cubic PdIn (Pm$\bar{3}$m) (ε$_{biax}$ = +2% in the (111) plane, all other strains zero) was studied in WC, where its calculated band gap equals 0.00 eV. As measured, unstrained PdIn (B2, Pm-3m) has a band gap of 0 eV (a metal, no gap).

hexagonal CoB (P$\bar{6}$m2) (keeping the RuB lattice) was studied in SCAN, where its calculated band gap equals 0.00 eV. Experiment gives unstrained CoB (Pnma) a band gap of 0 eV (a metal, no gap).

Within rSCAN, rhombohedral GaAlSe$_{3}$ (R3c) (remark: doubtful: it includes the strain energy of another functional's geometry) is found to have a formation energy from the elements of -0.72 eV per atom.

Within OFR2, trigonal RbMoSeO$_{6}$ (P312) (ε_[11$\bar{2}$0] = +3%, uniaxial) is found to have an atomic volume of 15.8 Å³/atom.

orthorhombic HfTaB$_{4}$ (Immm) was studied in r2SCAN, where its unit-cell edge length a equals 3.114 Å, its b-axis length equals 5.386 Å, its c-axis length equals 6.765 Å, its density equals 11.79 g/cm^3 and its average nearest-neighbor distance equals 2.016 Å.

rhombohedral In (R$\bar{3}$m) was studied in PBEsol, where its near-Fermi-level density of states (DOS, window half-width ≈ 0.4 eV) equals 0.428 states/eV per atom.

Within LAK, TiCrNiAl (F-43m) (+2.4% uniaxial strain along [001]) is found to have a maximum atom-resolved spin moment of 3.737 μ_B.

Within r2SCAN+rVV10, monoclinic Ga$_{4}$AlAs$_{2}$Sb$_{3}$ (Cm) is found to have a m$_{h}$* (harmonic average over directions) of 0.116 m0.

Within PBEsol, rhombohedral In$_{3}$Ga$_{2}$P$_{4}$Sb (R3m) ((0001)-plane biaxial strain: +1.6%) is found to have a strain energy E$_{s}$ of 5.041 meV per atom and an average in-plane normal stress (+ tensile, − compressive) of 1.979 GPa.

Within PBEsol, Ga2Te3 (I41md) (+1.5% biaxial strain in the (001) plane, other dimensions held) is found to have a minimum optical phonon frequency ω$_{min}$ at the Γ point (imaginary modes negative) of 25.32 cm-1.

Within rVV10, W3MoSe8 (P-6m2) (+1.2% biaxial strain in the (0001) plane) is found to have a calculated minimum direct band gap of 1.038 eV.

Within N12, MgCd2O3 (P-3m1) is found to have an atomic volume of 11.7 Å³/atom.

Within BEEF-vdW, monoclinic ZrSeTe (C2/m) (ε_[100] = -1.6%, uniaxial) is found to have a near-Fermi-level density of states (DOS, window half-width ≈ 0.2 eV) of 0.132 states/eV per atom.

Ti3RuCN3 (R3m) (on the lattice of Ti3NbCN3) was studied in HSE06, where its near-Fermi-level density of states (DOS, window half-width ≈ 0.2 eV) equals 0.357 states/eV per atom.

RbK2H2F (I4/mmm) (+0.75% biaxial strain in the (001) plane) was studied in M08-SO, where its calculated minimum direct band gap equals 6.760 eV.

orthorhombic RbC$_{2}$N$_{2}$I$_{3}$ (Pmmn) was studied in HSE06, where its calculated minimum direct band gap equals 4.388 eV.

orthorhombic Mg$_{5}$CdHfO$_{8}$ (Immm) was studied in PBEsol, where its effective mass of electrons equals 0.33 m0.

tetragonal PtPdAgAl (P4mm) was studied in M06-SX, where its calculated band gap equals 0.00 eV.

hexagonal BaO (P6$_{3}$/m) was studied in PBEsol+D3(BJ), where its atomic volume equals 29.9 Å³/atom.

trigonal Hg$_{8}$SSe$_{7}$ (P3m1) was studied in PET-OMAD-S (machine-learned potential), where its formation energy from the elements equals -0.20 eV per atom.

Within LDA+U, La2Ti2O7 (C2/m) is found to have an atomic volume of 16.1 Å³/atom. Measurements on La2Ti2O7 (P21) find a volume of 12.65 Å³/atom (diffraction).

cubic HfIn$_{3}$N$_{4}$ (Pm$\bar{3}$m) ((110)-plane biaxial strain: +1.6%) was studied in HSE06, where its atomic volume equals 12.9 Å³/atom.

Cd2Be2S3Se (Amm2) (at 2.5 GPa) was studied in r2SCAN (remark: without LO-TO splitting), where its maximum zone-center phonon frequency (no LO-TO splitting) equals 547 cm-1.

1T-VSe$_{2}$ ((0001)-plane biaxial strain: -0.8%) was studied in PBEsol+DMFT, where its calculated band gap equals 0.00 eV.